Compound  Symmetry  Case  Functional  Remark  net spin moment [μB per atom]  experimental value
tetragonal Fe2NiZnN  P4/mmm, #123  -  PBEsol+SOC  -  0.75  -
tetragonal Ca2CrO3I  P4/nmm, #129  at the lattice parameters of Ca2CrO3Br  DFT (LDA)  -  0.42  -
Cr4AgHgSe8  F-43m  -  DFT-r2SCAN  -  0.81  -
orthorhombic Ni5Ag3  Cmmm, #65  at the lattice parameters of Ni5Cu3  DFT-HSE06  doubtful: it relaxed to a cell whose proportions differ from the given one's by over 8%  0.52  -
hexagonal Pd3Co  P6_3/mmc, #194  -  DFT-r2SCAN  -  0.79  Pd3Co (alloy, Fm-3m): saturation moment per atom = 0.85 μB (magnetic induction)
cubic Ba2CrNbO6  Fm-3m, #225  -  DFT-PBEsol  not the ground state  0.30  -
Sc5MnPd4  P4/mmm  -  r2SCAN+rVV10  -  0.31  -
Pt4Co4Si3Ge  Pm  -  N12  -  0.19  -
Sr3NbFe2S9  P-3m1  -  DFT-r2SCAN  -  0.56  -
SrCuO2  Cmcm  +2% uniaxial strain along [010], other dimensions held  DFT (LDA)  -  0.00  -
orthorhombic Ir3WO8  Immm, #71  -  DFT-PBEsol  -  0.07  -
Ba2CoB2O6  R-3m  +2.4% biaxial strain in the (0001) plane  mBEEF  -  0.27  -